Computed values

MnCu₅As [P4/mmm, #123], P = 10 GPa
functional: PET-OMat-S (machine-learned potential)
mean atomic volume: 12.9 Å^3/atom

LaMn₂Si₂N [Cmmm, #65], +1% axial strain in the [100] direction
functional: GGA-PBEsol
mean atomic volume: 13.9 Å^3/atom

Sn₄Ge₅Si₅ [R3m, #160], (0001) in-plane biaxial strain of -2%
functional: PET-OMat-S (machine-learned potential)
mean atomic volume: 25.1 Å^3/atom

Pb₅CdSeTe₅ [P3m1, #156]
functional: PET-OMAD-S (machine-learned potential)
mean atomic volume: 31.4 Å^3/atom

MgAl₂SiO₆ [R3, #146]
functional: SevenNet-l3i5 (machine-learned potential)
mean atomic volume: 8.9 Å^3/atom

Si5C3 [P-4m2]
functional: vdW-DF-C09
mean atomic volume: 13.5 Å^3/atom

UV₂ [Fd3̄m, #227]
functional: r2SCAN+SOC
mean atomic volume: 16.0 Å^3/atom

CoRu2Cu [P4/mmm]
functional: PET-OMat-S (machine-learned potential)
mean atomic volume: 12.6 Å^3/atom

Sc₄N₂Te₃ [Pnma, #62], +3% axial strain in the [100] direction
functional: HSE
mean atomic volume: 22.8 Å^3/atom

NbRh₂ [I4/mmm, #139]
functional: r²SCAN
mean atomic volume: 15.1 Å^3/atom

Ag8Al [I4/mmm]
functional: GFN1-xTB (tight binding)
mean atomic volume: 18.6 Å^3/atom

LaRuPb [P4/nmm, #129]
functional: r²SCAN
mean atomic volume: 26.2 Å^3/atom

NaSrPbNbO₆ [F4̄3m, #216]
functional: MACE-MPA-0 (machine-learned potential)
mean atomic volume: 14.4 Å^3/atom

Cu₄NiSi₂S₇ [C2, #5], P = 1.5 GPa
functional: GGA-PBEsol
mean atomic volume: 16.7 Å^3/atom
lab value: Cu4NiSi2S7 (C2) at ambient pressure: volume = 17.69 Å³/atom (diffraction)

MgCoPI [Pmm2, #25]
functional: GGA-PBEsol
remark: doubtful: it relaxed to a cell whose proportions differ from the given one's by over 8%
mean atomic volume: 23.7 Å^3/atom

NbRu₄Mo₅ [P4/mmm, #123]
functional: r²SCAN
mean atomic volume: 15.3 Å^3/atom

Hf2TlC [P63/mmc], +1.5% uniaxial strain along [0001]
functional: PET-OMAD-S (machine-learned potential)
mean atomic volume: 17.6 Å^3/atom

double perovskite Ba₂LuRuO₆, Fm-3m starting geometry
functional: GGA-PBEsol
mean atomic volume: 14.0 Å^3/atom
lab value: volume = 14.15 Å³/atom (diffraction)

La2FeTe [R-3m]
functional: SevenNet-l3i5 (machine-learned potential)
mean atomic volume: 30.4 Å^3/atom

Y₃Sc₃B₂N₈ [R3m, #160]
functional: HISS+SOC
mean atomic volume: 10.8 Å^3/atom

C5H7N3O3 [P21/c], at 4 GPa
functional: optB88-vdW
mean atomic volume: 7.8 Å^3/atom
lab value: C5H7N3O3 (P21/c) at ambient pressure: volume = 9.51 Å³/atom (120 K, diffraction)

Cs₂Rb₂Ag₂PAs [Pm, #6]
functional: r²SCAN
mean atomic volume: 34.2 Å^3/atom

La₂Mo₂C₃ [C2/m, #12]
functional: optPBE-vdW
mean atomic volume: 16.7 Å^3/atom

Pt₄MgGa₅ [Cm, #8], +2% axial strain in the [001] direction
functional: HSE
mean atomic volume: 16.7 Å^3/atom

In3Ga4BSb8 [P3m1], -1.2% uniaxial strain along [11-20]
functional: r²SCAN
mean atomic volume: 29.7 Å^3/atom

PbZn₂O₃ [Immm, #71], P = 10 GPa
functional: GGA-PBEsol
mean atomic volume: 11.7 Å^3/atom

AlAsSiS [P3m1, #156], (0001) in-plane biaxial strain of -1%
functional: rev-vdW-DF2
mean atomic volume: 22.4 Å^3/atom

Nb2NiBi [P21/m], +0.5% biaxial strain in the (010) plane
functional: HSE
mean atomic volume: 18.0 Å^3/atom

AuAlSiO₄ [I4̄, #82]
functional: LDA
mean atomic volume: 13.0 Å^3/atom

FeCoPdNi [P2/m, #10], (001) in-plane biaxial strain of -0.5%
functional: CHGNet 0.3.0 (machine-learned potential)
mean atomic volume: 12.2 Å^3/atom

C₂₀H₂₀F₆O₄PS₁₂ [P1̄, #2], P = 3 GPa
functional: HSE06+D3(BJ)
mean atomic volume: 10.1 Å^3/atom
lab value: C20H20F6O4PS12 (P-1) at ambient pressure: volume = 12.20 Å³/atom (293 K, diffraction)

B4 MgSe, -2.25% axial strain in the [112̄0] direction
functional: HSE
mean atomic volume: 26.1 Å^3/atom